First-principles data

According to PBEsol, Cu2CdSnSe2S2 in #42 has a speed of sound (shear waves, polycrystal) of 2.070 km/s and an elastic Debye temperature θD of 246.2 K.

At the DD-RSH-CAM level, GaAl2P2Sb in I-4m2 (at 1 GPa) shows a calculated direct band gap of 1.728 eV.

At the Stillinger-Weber (force field) level, Cd3Hg2S5 in R3m (-3% uniaxial strain along [0001], other dimensions held) (remark: without LO-TO splitting) shows an ω_max(Γ) of 388 cm^-1.

According to PBEsol, LaScCu2 in P4/mmm has an E_form of -0.17 eV atom⁻¹.

At the PET-OMAD-S (machine-learned potential) level, calcium pyrotantalate (Ca2Ta2O7) in #12 shows a cell volume per atom of 15.9 Å³ per atom. Measurements on Ca2Ta2O7 (Fd-3m) find a volume of 12.67 Å³/atom (diffraction).

According to HISS, ZrVGe in #139 has a density of electronic states g(E) within roughly 0.4 eV on either side of the Fermi level of 0.366 states/eV per atom.

At the PET-OMat-S (machine-learned potential) level, GaBP2 in #115 ((110)-plane biaxial strain: +2.4%, cell clamped out of plane) shows a strain energy of 14.18 meV/atom and an average in-plane stress (tensile positive) of 5.635 GPa.

According to PET-OMat-S (machine-learned potential), ZrNbSi2Sb2 in #99 has an E_form of -0.51 eV atom⁻¹.

At the PBEsol level, NbCr3C4 in Pm-3m shows a magnetic moment of 0.47 μB/atom.

At the HSE06 level, MgCu2SnS4 in #111 shows a calculated direct band gap of 1.270 eV. When MgCu2SnS4 (I-42m) is measured, the band gap is 1.6 eV.

At the PBEsol level, BaCaBeN2 in #63 shows a hole effective mass mh* harmonically averaged over directions of 0.651 mₑ and a highest phonon frequency at q = 0 for the cell used in the calculation of 1212 cm^-1.

At the PBEsol level, La2LuAlO6 in R-3 (remark: without LO-TO splitting) shows an ω_max(Γ) of 696 cm^-1.